Computed values

crystal, space group, method, remark, result, measured
Zr3PtAl3Ge2, P-62m, PET-OMat-S (machine-learned potential), -, lowest optical phonon at the zone centre (negative if imaginary) 75.16 cm⁻¹, -
Mn4S3Te, Cm, DFT-PBEsol, not the ground state, net magnetic moment 2.4 μB/atom, -
wurtzite mercury telluride, -, r²SCAN0, -, volume 35 Å³/atom, HgTe (F-43m): volume = 33.85 Å³/atom (diffraction)
Al4N2PAs, Pmm2, DFT-HSE06, -, density of states within about 0.2 eV of the Fermi level 0.074 states/eV per atom, -
Rh2CuGe, P4/mmm, DFT-HSE06, -, formation energy -0.5 eV/atom, -
WCoAl5, P4/mmm, optB88-vdW, -, volume 15 Å³/atom, -
NbCoGe, P63mc, SOGGA11, -, volume 15 Å³/atom, -
La3LuS4F4, Imm2, DFT-r2SCAN, -, mean electron effective mass 0.48 m_e, -
WMoN, C2/m, r²SCAN+SOC, -, volume 12 Å³/atom, -
Sr2SbSnAs, P21/m, PET-MAD-S 1.6 (machine-learned potential), -, shear modulus (Hill average) 14.36 GPa; Young's modulus (Hill average) 37.67 GPa; Poisson's ratio (Hill average) 0.312; longitudinal speed of sound in a polycrystal 3.340 km/s; transverse speed of sound in a polycrystal 1.746 km/s; elastic Debye temperature 178.4 K, -
Tl3Ga3SeS2Te3, P1, r²SCAN+D3(BJ), -, volume 30 Å³/atom, -
perovskite potassium tantalate, -, DFT-HSE06, -, volume 13 Å³/atom, "volume = 12.69 Å³/atom (298 K, diffraction)"